First-principles data

We ran HSEsol on orthorhombic Al3As2Sb (010) (space group Imm2) (12.4 Å thick film) and found that its valence band maximum below the vacuum level is 5.32 eV.
We ran r²SCAN on cubic NbC (110) (space group F-43m) (5.1 Å thick film) (remark: doubtful: it includes the strain energy of another functional's geometry) and found that its E_surf is 2.14 J m⁻². In the lab, NbC (Fm-3m) shows a mean surface energy of 2.35 J/m².
We ran r²SCAN+rVV10 on a neutral missing Hf atom (v_Hf) in tetragonal ordered Hf0.5Zr0.5N (space group P4/mmm) ((001) biaxial strain ε = +1%, 32-atom cell, relative to the pure elements) (remark: doubtful) and found that its defect formation energy is 2.35 eV.
When orthorhombic Si3Ge2Sn (010) (space group Imm2) (H-terminated 6.0 Å slab) is calculated with MACE-MPA-0 (machine-learned potential), the excess energy per unit surface area vs. the bulk and free H2 molecules is 0.173 J m⁻².
When half-Heusler NiTiSi is calculated with PET-MAD-S 1.6 (machine-learned potential), the V/N is 14.1 Å3/atom. Measurements on NiTiSi (Pnma) find a volume of 13.19 Å³/atom (diffraction).
We ran LDA on cubic TlLi3Te3 (space group Pm-3m) (remark: doubtful) and found that its N(E) within ~0.4 eV of E_F is 0.388 states/eV per atom.
When Cd2HgSeTe2 (space group P3m1) is calculated with PET-MAD-S 1.6 (machine-learned potential), the V/N is 33.2 Å3/atom.
We ran LDA on rhombohedral Al5PAs3Sb (space group R3m) and found that its shear modulus (VRH average) is 38.78 GPa, its Young's modulus (Voigt–Reuss–Hill average) is 98.72 GPa, its C11 is 131.1 GPa, its C12 is 45.83 GPa and its C13 is 38.81 GPa.
When substitutional Bi on the Ti site (Bi_Ti) in monoclinic SnTiS4 (space group P2/m) (site fraction 1/4) is calculated with PBE+D3(BJ), the N(E) within ~0.4 eV of E_F is 0.240 states/eV per atom.
When rhombohedral CaSrSTe (11-20) (space group R3m) (6.6 Å thick film) is calculated with PW91, the calculated E_g^dir is 1.338 eV.
We ran LDA on Cd4SeS3 (space group P-43m) and found that its V/N is 25.2 Å3/atom.
We ran PBE+SOC on NaCl-type YS (001) (8.3 Å thick film) and found that its workfunction is 2.39 eV.
We ran AM05 on substitutional Si on the Al site (Si_Al) (next to 3 As and 1 Sb) in rhombohedral ordered AlAs0.5Sb0.5 (space group R3m) (site fraction 1/14) (remark: doubtful: it includes the strain energy of another functional's geometry) and found that its energy of substitution is 1.70 eV.
When trigonal ordered HgSe0.5Te0.5 (11-20) (space group P3m1) (8.9 Å thick film) is calculated with PBEsol, the valence band maximum below the vacuum level is 5.16 eV.
When the (010) surface of AgAl3 (space group C2/m) (4.4 Å film) is calculated with PBE, the workfunction is 4.24 eV.
When a neutral Ta vacancy in AgTaS3 (space group Cmcm) (30-atom cell, from the pure elements) is calculated with PBEsol, the defect formation energy is 5.69 eV.
When cubic perovskite BaRuO3 (space group Pm-3m) is calculated with PBE, the magnetization M is 0.40 Bohr magnetons per atom. When BaRuO3 (Pm-3m) is measured, the saturation moment per atom is 0.16 μB (3C cubic perovskite).
When cubic InN (space group F-43m) is calculated with PBEsol, the lattice parameter a is 4.989 Å, the theoretical density is 6.891 g/cm³, the average distance from each atom to its closest neighbor is 2.160 Å and the shortest nearest-neighbor distance is 2.160 Å. In the lab, it shows a = 4.98 Å (3C, 298 K) and a density of 6.97 g/cm³ (cubic, X-ray).
When rhombohedral InYSSe2 (space group R3m) is calculated with PBE+D3(BJ), the lattice parameter a is 4.000 Å, the lattice parameter c is 27.64 Å, the theoretical density is 5.121 g/cm³, the average distance from each atom to its closest neighbor is 2.707 Å and the mean interlayer d-spacing is 9.212 Å.
We ran HSEsol on a sheet of MoO3-II (layer count 1) and found that its calculated E_g^dir is 4.097 eV. When MoO3 (orthorhombic alpha-MoO3, Pnma) is measured, the smallest direct gap is 3.2 eV (nanostructure, diffuse reflectance spectroscopy).
We ran PBEsol on a neutral native C interstitial (C_i) in 4H-SiC (periodic cell with 72 atoms) (remark: doubtful: the moment doesn't fit the electron count, so bands are partly filled on this k-mesh) and found that its calculated largest eigenvalue gap in the neighborhood of the Fermi level is 1.131 eV and its calculated HOMO-LUMO gap is 0.000 eV. In experiments on undoped SiC (4H, P63mc), the band gap is 3.23 eV (approximate).
When a sheet of BN (space group P-6m2) (1 layer) is calculated with rev-vdW-DF2, the orientationally averaged effective hole mass (harmonic average) is 0.649 m_e.
When BaFeCoAs2 (space group I-4m2) is calculated with PBE, the ΔH_f is -0.58 eV/atom.
When strontianite (SrCO3) is calculated with CHGNet 0.3.0 (machine-learned potential), the V/N is 13.5 Å3/atom. When SrCO3 (Pnma) is measured, the volume is 12.84 Å³/atom (diffraction).
When the (111) surface of K2PdCl6 (space group Fm-3m) (23.0 Å film) is calculated with PBE, the average distance from each atom to its closest neighbor is 2.590 Å, the z_max − z_min of the slab's atomic positions is 20.00 Å and the shortest nearest-neighbor distance is 2.343 Å.
When a neutral Hf antisite on the Ti site (Hf_Ti) (site 2 of 2) in tetragonal ordered Hf0.25Ti0.75O2 (space group P-4m2) (periodic cell with 48 atoms) is calculated with PBE, the average outward breathing displacement of the defect's nearest neighbours is 0.081 Å and the greatest distance moved by any host atom is 0.104 Å.
When tetragonal PaBr4 (space group I41/amd) is calculated with r²SCAN, the maximum site-projected spin moment is 0.957 Bohr magnetons.
We ran MACE-MPA-0 (machine-learned potential) on rhombohedral BeGePAs (space group R3m) and found that its ΔH_f is -0.14 eV/atom.
When substitutional Ca on the Ba site (Ca_Ba) in trigonal BaSb2O6 (space group P-31m) (site fraction 1/6) is calculated with PBE, the energy of substitution is 0.71 eV.
When orthorhombic FeCo (010) (space group Cmme) (4.0 Å thick film) is calculated with PBEsol, the E_surf is 2.57 J m⁻².
When substitutional Zn on the Ga site (Zn_Ga) (site 2 of 4) in trigonal ordered GaSe0.75S0.25 (space group P3m1) (6.25% Zn doping, +2% biaxial strain in the (0001) plane) is calculated with PBE+D3(BJ) (remark: doubtful), the total spin moment m_s of the cell is 0.212 Bohr magnetons and the maximum site-projected spin moment is 0.014 Bohr magnetons.
When monoclinic Ga5InP3As3 (space group Cm) is calculated with PBE, the calculated largest eigenvalue gap in the neighborhood of the Fermi level is 0.670 eV and the calculated HOMO-LUMO gap is 0.670 eV.